Simulation summary

With PET-OMAD-S (machine-learned potential), we obtain for the (10-10) surface of Zr3RuRh2 [P-3m1] (15.9 Å film) an E$_{surf}$ of 1.72 J/m2.
With r²SCAN, we obtain for Cu$_6$Pt [R-3m] a unit-cell parameter a of 4.086 Å and a c-axis length of 17.61 Å.
Calculations on NiB4O7 [Cmcm] with r2SCAN+rVV10 yield a largest local spin magnetic moment μ$_{spin}$ of 1.705 μB.
Calculations on the neutral $\mathrm{V_{Nb}}$ defect in NbNiTi [Ima2] (periodic cell with 24 atoms) with HSE yield a density of states N(E) averaged over approximately E$_F$ ± 0.4 eV of 0.762 states/eV per atom.
With vdW-DF3-opt2, we obtain for the (100) surface of Nb5Ni [Cmmm] (9.1 Å film) a density of states N(E) averaged over approximately E$_F$ ± 0.2 eV of 1.217 states/eV per atom.
With r²SCAN, we obtain for the (100) surface of ScSbTe [I4/mmm] (6.2 Å film) a mean nearest-neighbour distance of 2.918 Å, a slab thickness d between the centres of the outermost atoms of 4.786 Å and a minimum nearest-neighbour distance of 2.836 Å.
With GGA-PBEsol, we obtain for Al$_6$AsP$_5$ [R3] a volume per atom of 20.9 A^3/atom.
With PET-OMat-S (machine-learned potential), we obtain for Ca$_3$Hf$_4$Sb$_8$Sr [R-3m] a shear modulus (VRH average) of 26.78 GPa, an isotropic Young's modulus in the Voigt–Reuss–Hill (VRH) scheme of 69.31 GPa, a stiffness matrix element C11 of 89.13 GPa, a stiffness matrix element C12 of 31.80 GPa, a stiffness matrix element C13 of 46.47 GPa and a stiffness matrix element C33 of 77.41 GPa.
Calculations on the $\mathrm{Al_{Ge}}$ defect in GeNi$_5$Si [P4/mmm] (1/4 substitution) with r²SCAN yield a unit-cell parameter a of 3.619 Å, a c-axis length of 6.129 Å, a mean distance between the dopant and its 12 nearest neighbours of 2.515 Å and a ΔV/V (per-atom volumes) of -0.043 %.
With HSE, we obtain for the $\mathrm{Au_{Cu}}$ defect (4-fold site) in As$_4$Cu$_3$La$_2$Pd [C222] (1/9 substitution) a substitution energy of 0.33 eV.
With HSE, we obtain for the $\mathrm{Bi_{Te}}$ defect in Pb$_4$Se$_3$Te [Cmmm] (1/4 substitution) a calculated largest E$_g$ near the Fermi energy of 0.363 eV and a calculated HOMO-LUMO energy gap ΔE$_{HL}$ of 0.000 eV.
With r²SCAN, we obtain for Ga$_4$V$_2$Zr [I4/mmm] a volume per atom of 15.2 A^3/atom.
Calculations on Au$_3$Bi$_2$FrK$_2$ [R-3m] with r²SCAN yield a volume per atom of 33.8 A^3/atom.
Calculations on a neutral Te-on-Pb antisite in Pb2CdSeTe2 [P-3m1] (24-atom cell) with M05-2X yield a calculated largest E$_g$ near the Fermi energy of 2.863 eV and a calculated HOMO-LUMO energy gap ΔE$_{HL}$ of 2.863 eV.
With HSE06+D3(BJ), we obtain for the neutral $\mathrm{V_{H}}$ defect in H$_2$S$_2$Sr [P-3m1] (45-atom supercell, elemental reference states) (remark: doubtful: it includes the strain energy of another functional's geometry) a defect formation energy of 1.81 eV.
Calculations on Pt4Zn3Al [C2/m] with DFT-LDA (remark: doubtful) yield a density of states N(E) averaged over approximately E$_F$ ± 0.4 eV of 0.191 states/eV per atom.
With HSE, we obtain for the neutral $\mathrm{Zn_{Ge}}$ defect in Ag$_2$GeTe$_4$Zn [I-42m] (32-atom supercell, elemental reference states) (remark: doubtful: it includes the strain energy of another functional's geometry) a defect formation energy of 0.07 eV.
Calculations on the (110) surface of CaS$_3$Sn$_2$ [I4/mmm] (film 11.4 angstroms in thickness) with GGA-PBEsol yield an E$_{surf}$ of 0.22 J/m2.
Calculations on Nb$_4$Si$_3$Ta [C2/c] with r²SCAN yield a unit-cell parameter a of 11.24 Å, a b of 10.02 Å and a c-axis length of 5.092 Å.
Calculations on the neutral $\mathrm{V_{C}}$ defect (site 2 of 2) in C$_3$Ge$_2$N$_3$Zr$_8$ [P-3m1] (48-atom supercell, elemental reference states) with GGA-PBEsol yield a defect formation energy of 2.32 eV.
Calculations on the neutral $\mathrm{Vac_{W}}$ defect (site 1 of 3) in N$_2$VW [P3m1] (periodic cell with 48 atoms) with mBEEF yield a density of states N(E) averaged over approximately E$_F$ ± 0.4 eV of 0.381 states/eV per atom.
With PET-OMat-S (machine-learned potential), we obtain for a neutral Ga vacancy (site 1 of 2) in InGaAs2 [Pmm2] (24-atom cell, from the pure elements) a defect formation energy of 2.99 eV.
Calculations on AlGaInTe$_3$ [C2/m] with PET-OMat-S (machine-learned potential) yield an elastic Debye temperature θ$_D$ of 205.8 K.
Calculations on the (100) surface of GeSY [I4/mmm] (film 5.6 angstroms in thickness) with rev-vdW-DF2 yield a work function of 4.35 eV.
With HSE06+D3, we obtain for Br$_2$Hg [P-3m1] a volume per atom of 30.7 A^3/atom. Measurements on Br2Hg (Cmc21) find a volume of 32.73 Å³/atom (diffraction).
Calculations on the $\mathrm{In_{Cd}}$ defect in Cd$_2$RaSb$_2$ [P-3m1] (1/12 substitution) with GGA-PBEsol yield a density of states N(E) averaged over approximately E$_F$ ± 0.4 eV of 0.168 states/eV per atom.
With PBEsol+DMFT, we obtain for the (10-11) surface of Al$_3$Co$_2$ [R-3m] (film 7.1 angstroms in thickness) a largest persistent d-electron local moment in the paramagnet of 1.040 μB, an instantaneous d-shell moment (maximum over sites) of 1.623 μB and a quasi-particle mass in units of the bare band mass of 2.143.
Calculations on the (10-10) surface of Al$_5$Ga [P-3m1] (film 4.9 angstroms in thickness) with GGA-PBEsol yield a density of states N(E) averaged over approximately E$_F$ ± 0.2 eV of 0.514 states/eV per atom.
Calculations on the neutral $\mathrm{V_{Ta}}$ defect (6-fold site) in MgO$_8$Ta$_2$Ti [C2] (24-atom supercell, elemental reference states) with SevenNet-l3i5 (machine-learned potential) yield a defect formation energy of 15.59 eV.
Calculations on the neutral $\mathrm{Vac_{Zr}}$ defect (site 2 of 2) in C$_5$V$_2$Zr$_3$ [C2/m] (30-atom supercell, elemental reference states) with r2SCAN+D3(BJ)-ATM (remark: doubtful: it includes the strain energy of another functional's geometry) yield a defect formation energy of 6.94 eV.
With HSE, we obtain for Sr substituting for K (14-fold site) in K5PdO2I [P4/mmm] (1 in 20) a substitution energy of -0.35 eV.
Calculations on a (001) film of RhPt2Bi4 (about 12 Å thick (on the ordered crystal's own axes), with As for the outermost Bi) with HISS+SOC yield a density of states N(E) averaged over approximately E$_F$ ± 0.2 eV of 0.393 states/eV per atom.